DFT results

alpha-GaAsO$_4$, (0001) biaxial strain, ε = +2%
functional: DFT (PBE)
energy relative to the unstrained cell: 1.589 meV/atom
mean in-plane stress, positive in tension: 1.111 GPa

ordered Ge$_{0.5}$Si$_{0.5}$O$_2$ in P2$_1$/c, #14
functional: r2SCAN meta-GGA
mean electron effective mass: 0.38 m_e

AuIn2 in Fm-3m
functional: DFT (PBEsol)
mean distance to the nearest neighbour: 2.829 Å
lattice constant a: 6.532 Å
mean distance from the In site to its 4 nearest neighbours: 2.829 Å
experimental value: a = 6.51 Å (CaF2 type)

NiCoFe in Imm2, #44, lattice parameters set to FeCoPt values
functional: WC
net magnetic moment: 1.7 μB/atom
experimental value: unstrained Fe0.3333Co0.3333Ni0.3333 (alloy, Fm-3m): saturation moment per atom = 1.7 μB (5 K, SQUID magnetometry)

hexagonal Gd$_2$O$_3$
functional: SevenNet-0 (machine-learned potential)
lowest optical phonon at the zone centre (negative if imaginary): 93.85 cm⁻¹

Ta$_2$Nb$_3$V$_2$C$_7$ in R3m, #160, -2% [0001] uniaxial strain
functional: r2SCAN meta-GGA
volume: 10 Å³/atom

Cd₂AsBr in P3m1, #156
functional: PET-OMat-S (machine-learned potential)
formation energy: -0.4 eV/atom

MgS in P6$_3$mc, #186, -0.5% [1$\bar{1}$00] uniaxial strain
functional: DFT (PBE)
mean electron effective mass: 0.26 m_e

ReZrSi in P$\bar{6}$2m, #189
functional: DFT (PBEsol)
formation energy: -0.8 eV/atom

MnMg$_4$O$_5$ in R$\bar{3}$m, #166, -1.6% [0001] uniaxial strain
functional: MACE-MPA-0 (machine-learned potential)
energy relative to the unstrained cell: 2.187 meV/atom
uniaxial stress, positive in tension: -4.310 GPa

Gd4IrSn in F-43m
functional: PBE+U
lattice constant a: 13.88 Å

ordered Ge$_{0.7}$Si$_{0.3}$ in R3m, #160
functional: Tersoff (force field)
shear modulus (Hill average): 56.82 GPa
Young's modulus (Hill average): 138.4 GPa

zinc-blende ZnTe, at 4 GPa
functional: GW (G0W0 from PBE)
computed smallest direct gap: 2.184 eV
experimental value: ZnTe (cubic, F-43m) at ambient pressure: band gap = 2.2 eV (298 K)

InBP$_2$ in P$\bar{4}$m2, #115
functional: DFT (PBE)
volume: 18 Å³/atom

alpha-quartz SiO$_2$, at 10 GPa
functional: DFT (PBE)
change in volume: -17.39 %

MgSiN$_2$ in R3m, #160
functional: SevenNet-0 (machine-learned potential)
lowest optical phonon at the zone centre (negative if imaginary): 203.6 cm⁻¹

ordered In$_{0.5}$Ga$_{0.5}$P in P3m1, #156, +1.5% shear deformation between [11$\bar{2}$0] and [1$\bar{1}$00]
functional: DFT (PBEsol)
mean distance to the nearest neighbour: 2.403 Å
shortest distance from P to its first shell of neighbours: 2.356 Å
longest distance from P to its first shell of neighbours: 2.544 Å

wurtzite GaN in P63mc, -0.5% biaxial strain in the (0001) plane
functional: WC
computed smallest direct gap: 1.895 eV
experimental value: unstrained GaN (P63mc): band gap = 3.44 eV (direct)

Ag$_5$Ge$_2$ in R$\bar{3}$m, #166, (10$\bar{1}$0) biaxial strain, ε = +1%
functional: SCAN
density of states within about 0.2 eV of the Fermi level: 0.312 states/eV per atom
energy relative to the unstrained cell: 0.938 meV/atom
mean in-plane stress, positive in tension: 0.752 GPa

Au$_3$Ni$_5$Pd$_2$B$_2$ in F$\bar{4}$3m, #216
functional: DFT (PBE)
formation energy: 0.1 eV/atom

ordered SnS$_{0.5}$Se$_{0.25}$Te$_{0.25}$ in Pmmm, #47
functional: DFT (PBEsol)
volume: 26 Å³/atom

SnZnAc$_2$ in Fm$\bar{3}$m, #225, (001) biaxial strain, ε = +0.5%
functional: r2SCAN meta-GGA
density of states within about 0.2 eV of the Fermi level: 0.784 states/eV per atom
mean Fermi velocity: 4.025 10⁵ m/s
energy relative to the unstrained cell: 0.277 meV/atom
mean in-plane stress, positive in tension: 0.259 GPa

TaAl$_2$PO$_8$ in P2, #3
functional: DFT (PBEsol)
hole mass (harmonic mean over directions): 1.761 m_e

AlNO4 in P3221
functional: PW91
mean electron effective mass: 0.57 m_e

AlGaInSb$_3$ in Imm2, #44
functional: DFT (PBEsol)
formation energy: -0.1 eV/atom

NbInS$_3$, atomically thin sheet, ε$_{biax}$ = +1.5% in plane
functional: DFT (PBE)
computed band gap: 0.0 eV

HfO$_2$ in P4$_2$/nmc, #137
functional: r2SCAN meta-GGA
volume: 11 Å³/atom
experimental value: HfO2 (P21/c): volume = 11.53 Å³/atom (diffraction)

NbAlO$_4$ in Pbcn, #60
functional: r2SCAN meta-GGA
remark: doubtful
mean electron effective mass: 1.05 m_e

TiNbAlC in P-6m2
functional: PET-MAD-S 1.6 (machine-learned potential)
energy relative to the P-3m1 order with 0% unlike pairs: -28.28 meV/atom

YGe$_3$ in Cmcm, #63, (001) biaxial strain, ε = -1%
functional: PET-MAD-S 1.6 (machine-learned potential)
energy relative to the unstrained cell: 2.002 meV/atom
mean in-plane stress, positive in tension: -1.594 GPa

PdFeB in Ima2, #46
functional: MACE-MPA-0 (machine-learned potential)
lowest optical phonon at the zone centre (negative if imaginary): -158.5 cm⁻¹

NiAs-type MoN
functional: LAK
volume: 10 Å³/atom
experimental value: MoN (P63mc): volume = 10.01 Å³/atom (diffraction)